| Crystal | Space group | Method | Volume [Å^3/atom] | lab value |
|---|---|---|---|---|
| LiLaGeSe4 | Ama2 | r²SCAN+rVV10 | 25.4 | - |
| CsLi2P | Pmmn | DFT-r2SCAN | 25.1 | - |
| BaSn2S3 | Cm | r²SCAN+rVV10 | 27.2 | BaSn2S3 (P21/m): volume = 26.70 Å³/atom (diffraction) |
| ScWTcOs | F-43m | DFT-r2SCAN | 15.6 | - |
| TbOBr | P4/nmm | r²SCAN+rVV10 | 20.1 | - |
| Nd3GaO6 | Cmc21 | DFT-r2SCAN | 14.9 | volume = 14.77 Å³/atom (diffraction) |
| TiNbSbO6 | C2 | DFT-r2SCAN | 12.3 | - |
| ReIrB4 | Pmm2 | r²SCAN+rVV10 | 9.3 | - |
| LuTi2O5Br | Cm | DFT-r2SCAN | 13.6 | - |
| Ta2Nb3S2 | I4/mmm | DFT-r2SCAN | 17.4 | - |
| LiGaBr4 | P21/c | r²SCAN+rVV10 | 27.9 | - |
| Ba3Ir2H12 | P-3m1 | DFT-r2SCAN | 13.6 | - |